Calculated properties

At the r2SCAN meta-GGA level, Fe$_2$Mg [No. 194] shows a permittivity at 633 nm (ε1) of -5.1 and a permittivity at 633 nm (ε2) of 16.

According to r2SCAN meta-GGA, Ga$_4$Mg$_3$Pd$_2$Zn$_2$ [No. 164] has a plasma frequency of 6.38 eV, a rms Fermi velocity of 9.54 ×10⁵ m/s, a resistivity times mean free path of 12.0 ×10⁻¹⁶ Ω m², a lowest plasma frequency of 5.93 eV, a highest plasma frequency of 6.59 eV and a resistivity times mean free path along best axis of 11.4 ×10⁻¹⁶ Ω m².

According to r²SCAN+rVV10, S$_4$Sn$_3$Sr [No. 6] has a formation energy of -1.0 eV per atom.

At the r2SCAN meta-GGA level, Cu$_2$MnSc$_3$ [No. 123] shows an electrons per atom (filled shells, Sc 3d) of 2.0, a band centre from the Fermi level (filled shells, Sc 3d) of -1.78 eV, an electrons per atom (filled shells, Mn 3d) of 5.5, a band centre from the Fermi level (filled shells, Mn 3d) of -3.15 eV, an electrons per atom (filled shells, Cu 3d) of 9.7 and a band centre from the Fermi level (filled shells, Cu 3d) of -3.38 eV.

At the HSE06 hybrid DFT level, ClO$_2$Rb$_5$ [No. 140] shows a theoretical least direct gap of 2.39 eV and a theoretical band gap with spin-orbit coupling of 2.39 eV.

According to r²SCAN+rVV10, MgInGaSe4 [I-4] has a volume of 26 Å³ per atom.

According to r²SCAN+U, Ba2NiOsO6 [Fm-3m] has a reflectance (450 nm) of 29 %, a reflectance (550 nm) of 22 %, a reflectance (633 nm) of 20 % and a reflectance (650 nm) of 19 %.

According to r2SCAN meta-GGA, Tb2CuGe6 [Amm2] has a width of hyperbolic range of 0.00 eV and a mean interband ε2 from 800 to 2500 nm of 51.

At the r²SCAN+rVV10 shifted to the HSE06 gap level, C$_9$H$_{13}$NO$_3$S$_2$ [No. 31] shows a refractive index at long wavelengths of 1.75, an electronic permittivity of 3.05, a refractive index at 589 nm of 1.78, a birefringence at long wavelengths of 0.124, a birefringence at 589 nm of 0.144 and a Abbe number of 31.

According to r²SCAN+rVV10, AgLiSe$_2$Tl$_2$ [No. 72] has a field gradient Vzz (Li) of 0.023 ×10²¹ V/m², a field gradient's asymmetry (Li) of 0.37, a quadrupole coupling size (Li) of 0.022 MHz, a highest NQR line (Li) of 0.011 MHz, a field gradient Vzz (Tl) of 4.32 ×10²¹ V/m² and a field gradient's asymmetry (Tl) of 0.27.

At the r2SCAN meta-GGA level, RuTi$_2$Zn [No. 123] shows a resistivity times mean free path along worst axis of 23.2 ×10⁻¹⁶ Ω m².

At the r2SCAN meta-GGA level, ZnS (zinc sulfide) [No. 156] shows a hole mass (in the ab plane) of 1.1 m_e and a hole mass (along c) of 2.3 m_e. Experiment gives ZnS (hexagonal) a hole mass of 1.4 m_e (along c, heavy hole). Experiment gives ZnS (α, P63mc) a hole mass of 0.5 m_e (in the basal plane).

At the r2SCAN meta-GGA level, In$_5$La$_4$Y [No. 123] shows an elastic constant (C11) of 66.5 GPa, an elastic constant (C12) of 45.5 GPa, an elastic constant (C13) of 47.5 GPa, an elastic constant (C33) of 64.7 GPa, an elastic constant (C44) of 39.1 GPa and an elastic constant (C66) of 44.1 GPa.

At the r²SCAN+rVV10 level, C$_{17}$H$_{13}$FO$_2$ [No. 2] shows an electron density of states mass of 5.3 m_e, an effective density of conduction states at 300 K of 3.1e+20 per cm³, a distance to the next conduction band of 0.02 eV, a hole mass of 5.5 m_e, a hole density of states mass of 6.5 m_e and an effective density of valence states at 300 K of 4.2e+20 per cm³.

At the r²SCAN+rVV10 shifted to the HSE06 gap level, I$_8$In$_2$Pb [No. 12] shows a refractive index at 589 nm (along b) of 2.23, a refractive index at 589 nm (at 22° from c) of 2.32 and a refractive index at 589 nm (at 19° from a) of 2.36.

At the r²SCAN + SOC level, Ge$_2$MnS$_6$Sr [No. 15] shows a magnetic anisotropy constant of 0.0071 MJ/m³ and a magnetic anisotropy energy of 0.011 meV per magnetic atom.

According to r2SCAN meta-GGA, Ti$_2$W [No. 164] has a reflectance (450 nm) of 45 %, a reflectance (550 nm) of 48 %, a reflectance (633 nm) of 54 % and a reflectance (650 nm) of 56 %.

At the r²SCAN shifted to the HSE06 gap level, AsCeCsO$_5$ [No. 15] shows a refractive index at long wavelengths of 1.84, an electronic permittivity of 3.37, a refractive index at 589 nm of 1.88, a birefringence at long wavelengths of 0.170, a birefringence at 589 nm of 0.185 and a Abbe number of 25.

According to r²SCAN + SOC, FeGe [Pnma] has a magnetic anisotropy constant of 0.81 MJ/m³, a magnetic anisotropy energy of 0.14 meV per magnetic atom, a magnetic anisotropy field of 2.4 T, a magnetic hardness parameter of 1.19, a bound on the energy product of 144 kJ/m³ and a spin magnetisation of 0.85 T. Experiment gives FeGe (cubic B20, P213) a saturation moment per atom of 0.5 μB.

According to r²SCAN+rVV10, C$_{18}$H$_{24}$K$_2$O$_8$S$_2$ [No. 2] has a bulk modulus of 17 GPa.

At the r2SCAN meta-GGA level, B$_2$Co$_5$InSc$_2$ [No. 127] (remark: metallic, and in good metals electrons carry most of the heat) shows a bulk over shear modulus of 1.62, a longitudinal sound speed of 6.50 km/s, a transverse sound speed of 3.78 km/s, a mean sound speed of 4.20 km/s, a Debye temperature of 549 K and a minimum lattice thermal conductivity of 1.5 W/(m K).

At the r²SCAN + SOC level, CsLiMo$_3$O$_{10}$ [No. 62] shows a r2SCAN gap with the coupling of 3.06 eV.

According to r²SCAN+rVV10, BaIrLa [No. 166] has a wavelength (dip in reflectance) of 630 nm and a reflectance (dip in reflectance) of 34 %.

At the r²SCAN+rVV10 shifted to the HSE06 gap level, BiKMgS$_3$ [No. 11] shows a refractive index at long wavelengths of 2.36, an electronic permittivity of 5.57, a refractive index at 589 nm of 2.55, a birefringence at long wavelengths of 0.271, a birefringence at 589 nm of 0.378 and a Abbe number of 8.9.